DFT results

According to MGGAC, BaPdO3 (P63mc) has a me* of 1.63 m_0.

At the PBEsol level, the (1 1 0) surface of TiVMoPt (F-43m, No. 216) (film 4.3 angstroms in thickness) shows a γ_surf of 2.41 J/m².

At the PBEsol level, a substitutional molybdenum impurity at the vanadium site (Mo_{V}) in VPd6In (P4/mmm, No. 123) (1 of 4 replaced) shows a DOS within ~0.4 eV of EF of 0.664 states/eV per atom, a spin polarisation near the Fermi level of 29.20 %, a net spin magnetisation per cell of 1.915 Bohr magnetons and a maximum local spin moment of 0.713 Bohr magnetons.

According to r²SCAN, Ti4Fe5Al (P4/mmm, No. 123) has a DOS within ~0.2 eV of EF of 0.303 states/eV per atom.

At the PBEsol level, a substitutional iridium impurity at the cobalt site (IrCo) in Sc4CoAl3 (P4/mmm, No. 123) (1 of 4 replaced) shows a DOS within ~0.4 eV of EF of 0.501 states/eV per atom, a spin polarisation near the Fermi level of 2.87 %, a net spin magnetisation per cell of 2.196 Bohr magnetons and a maximum local spin moment of 0.918 Bohr magnetons.

At the PBEsol0 level, Mg4Zn2Cd2TeSSe6 (Cm, No. 8) shows a theoretical band gap Eg of 2.61 eV.

Experiment gives GeO2 (rutile, P42/mnm) a band gap of 4.68 eV. According to HSE06, β-cristobalite-type GeO2 (I-42d) has a theoretical band gap Eg of 5.86 eV.

According to PBEsol, a neutral nickel vacancy (VNi) (next to 2 Fe, 6 Ni and 4 Pt) in FePt4Ni3 (P4mm, No. 99) (32-atom supercell) has a DOS within ~0.4 eV of EF of 1.230 states/eV per atom, a spin polarisation near the Fermi level of -31.91 %, a net spin magnetisation per cell of 24.3 Bohr magnetons and a maximum local spin moment of 3.128 Bohr magnetons.

At the HSE06 level, the (1 1 0) surface of Sr3Zn2Sn4 (C2/m, No. 12) (film 8.7 angstroms in thickness) shows a theoretical band gap Eg of 0.00 eV.

According to HISS+SOC, the (1 0 0) surface of ordered Ba0.8Ca0.2F2 (I4/m, No. 87) (film 9.5 angstroms in thickness) has a theoretical Eg^dir of 6.462 eV.

According to vdW-DF-C09, neutral copper on the sulfur site (CuS) in CaCu3S3 (R-3, No. 148) (28-atom supercell) has a DOS within ~0.4 eV of EF of 0.575 states/eV per atom.

At the r²SCAN level, the (11-20) surface of Ge5Si4C (R3m, No. 160) (film 3.8 angstroms in thickness) shows a CBM depth below vacuum of 4.57 eV.

According to PBEsol, a substitutional aluminum impurity at the silicon site (AlSi) in TiTa2Si2 (P4/mbm, No. 127) (1 of 12 replaced) has a substitution energy of 1.11 eV.

At the HSE06 level, a substitutional sulfur impurity at the tellurium site (STe) (site 3 of 4) in Nb2MoSe2Te4 (P3m1, No. 156) (1 of 16 replaced) (remark: doubtful: it includes the strain energy of another functional's geometry) shows a substitution energy of -1.23 eV.

In experiments on CaPbF6 (Fm-3m), a = 8.476 Å (diffraction). According to r²SCAN, CaPbF6 (Fm-3m, No. 225) has a length of lattice vector a of 8.622 Å.

According to SG4, TiTaNb3 (C2/m, No. 12) has a DOS within ~0.2 eV of EF of 1.542 states/eV per atom.